Calculated properties

In the lab, UO2 (Fm-3m) shows a band gap of 1.87 eV (approximate value). At the r²SCAN+U level, the uranium oxide UO₂ [Fm3̄m, No. 225] shows a computed lowest direct bandgap of 1.26 eV.
At the r²SCAN+U level, the rubidium iron oxide Rb₂FeO₃ [Cmcm, No. 63] shows an average volume per atom of 17 Å³/atom.
At the DFT-r2SCAN level, the sodium dysprosium oxide NaDyO₂ [C2/c, No. 15] shows an average volume per atom of 14 Å³/atom.
At the r²SCAN+rVV10 level, Cs₂AgBSe₄ [C2, No. 5] shows an enthalpy of formation of -0.7 eV per atom.
According to DFT-r2SCAN, the potassium silver fluoride KAg₆F₃ [R3̄m, No. 166] has a net spin moment of 0.0 μ_B/atom.
At the DFT-r2SCAN level, CsRbTc2Cl6 [Fm-3m] shows an average volume per atom of 29 Å³/atom.
According to r²SCAN+U, the strontium manganese oxide SrMnO₂ [Cmc2₁, No. 36] has an average volume per atom of 14 Å³/atom.
At the DFT-HSE06 level, Cu3ScS3 [P21/m] shows an enthalpy of formation of -0.9 eV per atom.
At the DFT-r2SCAN level, the Th-Ti-Fe compound Th₂Ti₂Fe₁₅ [R3̄m, No. 166] shows a maximum magnetic moment on an individual atom of 2.82 μB, a volume magnetization μ0M of 1.39 T and a magnitude of the spin polarisation P at the Fermi energy of 46 %.
Experimentally, Na3VF6 (P21/c) has a volume of 12.56 Å³/atom (diffraction). According to r²SCAN+U, Na3VF6 [P21/c] has an average volume per atom of 12 Å³/atom.
According to DFT-PBE, the barium beryllium phosphide BaBe₂P₂ [Pnma, No. 62] has an average volume per atom of 18 Å³/atom.
At the the RPA on the volume (on PBEsol's orbitals) level, Ba₂ZrGeO₆ [Fm3̄m, No. 225] shows a V0 (RPA) of 13.18 Å³/atom.
According to vdW-DF3-opt2, BiCdO₂Br [Cmcm, No. 63] has an average volume per atom of 19 Å³/atom.
According to DFT-r2SCAN, HfHg [I41/amd] has a net spin moment of 0.0 μ_B/atom.
According to r²SCAN+rVV10, NaSbO₂ [C2/c, No. 15] has a ρ_calc of 4.92 g cm⁻³, an energy relative to competing phases of 16 meV per atom and a cohesive energy of 4.06 eV per atom.
According to r²SCAN+U, KMn(SeO₃)₂ [P1̄, No. 2] has an enthalpy of formation of -1.4 eV per atom.
At the DFT-HSE06 level, LiAlS2 [I-42d] shows a net spin moment of 0.0 μ_B/atom.
According to DFT-r2SCAN, the Ce-Mg-Co-In compound CeMgCoIn₄ [P4/mmm, No. 123] has an enthalpy of formation of -0.3 eV per atom.
According to DFT-r2SCAN, the zinc aluminum sulfide ZnAl₂S₄ [R3m, No. 160] has an enthalpy of formation of -1.1 eV per atom.
At the r²SCAN+U level, the sodium iron vanadium oxide NaFe₄VO₈ [C2/m, No. 12] shows a computed energy band gap of 0.8 eV.
According to r²SCAN+rVV10, Tl2TeCl4 [P4/mmm] has an average volume per atom of 32 Å³/atom.
According to r²SCAN+U, Co8O9 [P-31m] has an average volume per atom of 10 Å³/atom.
In the lab, BiF3 (Fm-3m) shows a volume of 12.10 Å³/atom (295 K, diffraction). At the DFT-PBE level, the bismuth fluoride BiF₃ [R3̄, No. 148] shows an average volume per atom of 45 Å³/atom.
Experiment gives SrLuCuS3 (Cmcm) a volume of 21.15 Å³/atom (298 K, diffraction). At the DFT-PBE level, the strontium lutetium copper sulfide SrLuCuS₃ [Cmcm, No. 63] shows an average volume per atom of 21 Å³/atom.
According to DFT-r2SCAN, CaCoIr2B2 [Cmmm] has an average volume per atom of 12 Å³/atom.
According to DFT-r2SCAN, the magnesium aluminum zirconium nitride MgAl₃ZrN₅ [R3m, No. 160] has an enthalpy of formation of -1.6 eV per atom.
According to DFT-r2SCAN, Sr2MnP2 [Ibam] has a ρ_calc of 3.84 g cm⁻³, an energy relative to competing phases of -43 meV per atom and a cohesive energy of 3.89 eV per atom.
According to DD-r²SCANH with spin-orbit coupling, Sr₂SiO₃Br₂ [I4/m, No. 87] has a DD-r2SCANH minimum direct gap minus fundamental gap of 0.00 eV.
At the G₀W₀@r²SCAN level, double perovskite Ba₂CaTeO₆ shows a computed Eg,dir − Eg (G0W0, no excitonic effects) of 0.00 eV.
At the DFT-HSE06 level, Cs2Ag2TiS4 [P42/mcm] shows a computed lowest direct bandgap of 2.88 eV.
According to DFT-PBE, double half-Heusler Ti2FeNiSb2 [I-42d] has an average volume per atom of 17 Å³/atom.
According to DFT-r2SCAN, the Co-Ni-Pt compound Co₄NiPt [P2₁/m, No. 11] has a maximum magnetic moment on an individual atom of 2.06 μB, a volume magnetization μ0M of 1.45 T, a magnitude of the spin polarisation P at the Fermi energy of 52 % and an energy of the lowest non-ferromagnetic order relative to the ferromagnetic state of 65 meV per magnetic atom.